First-principles data

Calculations on C$_{3}$MoTa$_{2}$ (P6$_{3}$/mmc) with r2SCAN meta-GGA yield a computed energy band gap of 0.00 eV.
Calculations on CsGaOBr2 (Pbcm) (temperature: 300) with Boltzmann equation in PET-MAD, on a structure that the potential relaxed and DFT didn't yield a proportion of lattice thermal conductivity due to interband phonon tunnelling at 300 K (Boltzmann transport, machine-learned interatomic potential) of 14 %, a relative weight of the four-phonon channel in the scattering of phonons that carry heat, from MLIP-based Boltzmann transport at 300 K of 14 % and a phonon MFP at 50% of cumulative κ$_{L}$ at 300 K from the Boltzmann transport equation with an MLIP of 4.2 nm.
Calculations on BeH2 (I-42d) (temperature: 300, mass of: Be, mass: 36.0) with Boltzmann equation in r2SCAN, with Be's mass set to 36 yield a wave-like tunneling fraction of the lattice thermal conductivity at 300 K from the Boltzmann transport equation in r2SCAN with the mass of one element altered of 2 %, a 4-phonon to total scattering rate ratio τ$_{4ph}$⁻¹/τ$_{tot}$⁻¹ for heat-carrying modes with one element's mass rescaled (phonon BTE, r2SCAN, 300 K) of 25 %, a Λ$_{50}$ at 300 K (phonon BTE, r2SCAN, mass of one element changed) of 23.5 nm, a r2SCAN phonon thermal conductivity in the a direction at 300 K from Boltzmann transport theory with one element's mass artificially altered of 18.73 W/(m·K), a r2SCAN lattice thermal conductivity κ$_{lat}$ in the b direction at 300 K from the Boltzmann transport equation with one element's mass altered of 18.73 W/(m·K) and a r²SCAN Boltzmann transport lattice thermal conductivity κ$_{lat}$ along c at 300 K with an artificial mass for one element of 17.77 W/(m·K).
With r2SCAN meta-GGA, we obtain for Be$_{7}$LiOs$_{2}$Si$_{2}$ (R3m) a volume per atom of 9.2 Å3/atom.
With r2SCAN+rVV10, we obtain for cubic CsSnI3 (Pm-3m) a net magnetization of 0.00 μB per atom.
With HSE06 hybrid DFT, we obtain for BrIN$_{2}$Si$_{2}$ (Pc) a computed energy band gap of 4.53 eV.
With r2SCAN meta-GGA, we obtain for BaLi$_{2}$Pb (Pmmn) a calculated density of 5.09 g/cc, an energy above the convex hull of competing phases of -35 meV atom⁻¹, a cohesive energy (E$_{coh}$) of 2.54 eV atom⁻¹ and a density of states at the Fermi level of 0.08 per eV per atom.
With r2SCAN meta-GGA, we obtain for B$_{2}$Li$_{7}$ (P-6m2) a net magnetization of 0.00 μB per atom.
Calculations on YBrCl4 (P21/m) with r2SCAN+rVV10 yield a calculated density of 3.37 g/cc, an energy above the convex hull of competing phases of 9 meV atom⁻¹ and a cohesive energy (E$_{coh}$) of 3.68 eV atom⁻¹.
Calculations on Li$_{2}$O$_{3}$Sn (C2/m) with r2SCAN meta-GGA yield a volume per atom of 9.9 Å3/atom.
Calculations on In2Te3 (R-3c) with r2SCAN+rVV10 yield a ΔE$_{f}$ of -0.34 eV atom⁻¹. Experiment gives In2Te3 (F-43m) a formation enthalpy of -47.4 kcal/mol (298 K, combustion calorimetry).
With r2SCAN+rVV10, we obtain for LiSc4Se5 (I4/m) a net magnetization of 0.00 μB per atom.
With DFT (PBE), we obtain for AgAs$_{2}$Ba$_{2}$Li (P-6m2) a calculated density of 5.35 g/cc, an energy above the convex hull of competing phases of 1 meV atom⁻¹ and a cohesive energy (E$_{coh}$) of 3.21 eV atom⁻¹.
With r2SCAN+rVV10, we obtain for P$_{4}$PdS$_{5}$ (Cm) a lowest optic-mode frequency ω$_{opt}$,min of 58 cm^-1 and a highest Γ-point phonon frequency including LO–TO splitting of 502 cm^-1.
Calculations on Ruddlesden-Popper O$_{4}$SnSr$_{2}$ (I4/mmm) with r2SCAN meta-GGA yield a ΔE$_{f}$ of -2.64 eV atom⁻¹.
With r2SCAN meta-GGA, we obtain for Ti2Ag (I4/mmm) a ΔE$_{f}$ of -0.04 eV atom⁻¹. In experiments on it, the formation enthalpy is -6.901 kJ/mol (powder, direct synthesis calorimetry).
Calculations on ClRhSe (C2/m) with r2SCAN+rVV10 yield a ΔE$_{f}$ of -0.75 eV atom⁻¹.
Calculations on Al$_{2}$Be$_{3}$F$_{14}$Na$_{2}$ (P2$_{1}$) with r2SCAN+rVV10 yield a ΔE$_{f}$ of -3.58 eV atom⁻¹.
Calculations on CdSe$_{3}$Th (Cmcm) with r2SCAN+rVV10 yield a volume per atom of 25.5 Å3/atom.
With DFT (PBEsol), we obtain for MgIr4Al3 (Im-3m) a calculated density of 13.40 g/cc and a density of states at the Fermi level of 0.14 per eV per atom.
Calculations on ordered ZrTe$_{2.5}$S$_{0.5}$ (Pm) with r2SCAN+D4 yield a calculated density of 6.04 g/cc, an energy above the convex hull of competing phases of 53 meV atom⁻¹ and a density of states at the Fermi level of 0.17 per eV per atom.
With r2SCAN+rVV10, we obtain for Na3TaS4 (P-421c) a net magnetization of 0.00 μB per atom.
Calculations on In$_{3}$Li$_{3}$O$_{12}$W$_{2}$ (R3) with HSE06 hybrid DFT yield a computed energy band gap of 4.40 eV.
Calculations on double perovskite Ca$_{2}$O$_{6}$SbSc with HSE06 hybrid DFT yield a computed energy band gap of 5.78 eV.